DFT results

GGA-PBEsol predicts that a 2D slab of MnCrO4 (manganese chromate) (constrained to the FeCrO4 lattice) (remark: doubtful) has a magnetic moment of 0.8 Bohr magnetons per atom. r2SCAN meta-GGA predicts that BaVGe2O7 (space group Cmcm) has a magnetic moment of 0.1 Bohr magnetons per atom. GGA-PBEsol predicts that CrMoN2 (space group P-6m2) (remark: not the ground state) has a magnetic moment of 0.3 Bohr magnetons per atom. AM05 predicts that KLaRu2O6 (space group P4/mmm) (under +3.6% shear between [110] and [001]) (remark: doubtful) has a magnetic moment of 0.0 Bohr magnetons per atom. HSE06 hybrid DFT predicts that MoV3O8 (space group C2/m) (-1.5% isotropic strain within the (001) plane) has a magnetic moment of 0.4 Bohr magnetons per atom. GGA-PBEsol predicts that LaCoAgSi2 (space group I-4m2) has a magnetic moment of 0.2 Bohr magnetons per atom. GGA-PBEsol gives Co2B (space group I4/mcm) a magnetic moment of 0.6 Bohr magnetons per atom. Measurements on it find a saturation moment per atom of 0.507 μB (Al2Cu type, bulk magnetic measurements). GGA-PBEsol predicts that LaBiFe2O6 (space group R3) (alternating spin-up and spin-down (0001) planes) has a magnetic moment of 0.0 Bohr magnetons per atom. PBE+U gives LaBi3Fe4O12 (space group Pm) a magnetic moment of 0.0 Bohr magnetons per atom. MS2 predicts that CuAl2-type chromium diantimonide (alternating spin-up and spin-down (110) planes) has a magnetic moment of 0.0 Bohr magnetons per atom. In experiments on CrSb2 (I4/mcm), the saturation moment per atom is 0.4 μB (saturation moment). LAK gives Ta2CrN3 (space group P-62m) (at 3 GPa) a magnetic moment of 0.3 Bohr magnetons per atom. r2SCAN meta-GGA predicts that SrV2O4 (space group Cmc2_1) has a magnetic moment of 0.6 Bohr magnetons per atom. DFT-LDA predicts that HfPtVTe6 (space group P3m1) has a magnetic moment of 0.2 Bohr magnetons per atom. r2SCAN meta-GGA predicts that VSnS4 (space group P3m1) (-0.75% biaxial strain in the (0001) plane) has a magnetic moment of 0.2 Bohr magnetons per atom. r2SCAN meta-GGA predicts that Nb3Cr2N5 (space group C2/m) has a magnetic moment of 0.6 Bohr magnetons per atom. PBEsol+U gives MnSe (manganese selenide) (space group R-3m) a magnetic moment of 0.0 Bohr magnetons per atom. GGA-PBEsol gives MnRhB2P2 (space group Pm) a magnetic moment of 0.3 Bohr magnetons per atom. GGA-PBEsol gives Hf3Ti2CrN6 (space group Pm) a magnetic moment of 0.2 Bohr magnetons per atom. LAK predicts that CoAl (space group Pm-3m) (on the lattice of RuAl) (remark: doubtful) has a magnetic moment of 0.4 Bohr magnetons per atom. optB88-vdW gives MnCoNi6 (space group P4/mmm) (+1.6% isotropic strain within the (001) plane) a magnetic moment of 1.1 Bohr magnetons per atom. DFT-LDA predicts that Fe3RhN (space group Pm-3m) (-1.6% isotropic strain within the (111) plane) (remark: doubtful) has a magnetic moment of 1.3 Bohr magnetons per atom. In experiments on unstrained Fe3RhN (Pm-3m), the net moment is 1.66 μB/atom (from the saturation magnetisation). LDA (VWN) predicts that Mn4AuZn3 (space group P4/mmm) (-0.5% uniaxial strain along [100]) has a magnetic moment of 1.7 Bohr magnetons per atom. rSCAN gives ScBi2FeO6 (space group R3) a magnetic moment of 0.5 Bohr magnetons per atom. GGA-PBE predicts that Sr2TiRuO6 (space group P4/mmm) (remark: doubtful) has a magnetic moment of 0.1 Bohr magnetons per atom. LAK predicts that RuNbO4 (space group Cmmm) (+2.4% biaxial strain in the (100) plane, other dimensions held) has a magnetic moment of 0.2 Bohr magnetons per atom. r2SCAN meta-GGA gives rocksalt chromium nitride (uniaxial strain ε = -2% along [111]) (remark: not the ground state) a magnetic moment of 1.5 Bohr magnetons per atom. r2SCAN meta-GGA predicts that Eu2CrMnBi4 (space group Imm2) has a magnetic moment of 0.1 Bohr magnetons per atom. PBEsol+U gives Ba4AlFeNb2O12 (space group Amm2) (uniaxial strain ε = +3% along [010]) a magnetic moment of 0.2 Bohr magnetons per atom. vdW-DF-cx gives ZrVO4 (space group P-4m2) a magnetic moment of 0.2 Bohr magnetons per atom. GGA-PBEsol gives Mn2SSe (space group P3m1) (-0.8% biaxial strain in the (10-10) plane) (remark: not the ground state) a magnetic moment of 2.4 Bohr magnetons per atom. r2SCAN+rVV10 predicts that rutile vanadium dioxide (space group P4_2/mnm) (+2% [001] uniaxial strain, lateral dimensions fixed) has a magnetic moment of 0.3 Bohr magnetons per atom. r2SCAN+rVV10 predicts that CoAgCu2 (space group P4/mmm) (under 7.5 GPa) has a magnetic moment of 0.4 Bohr magnetons per atom.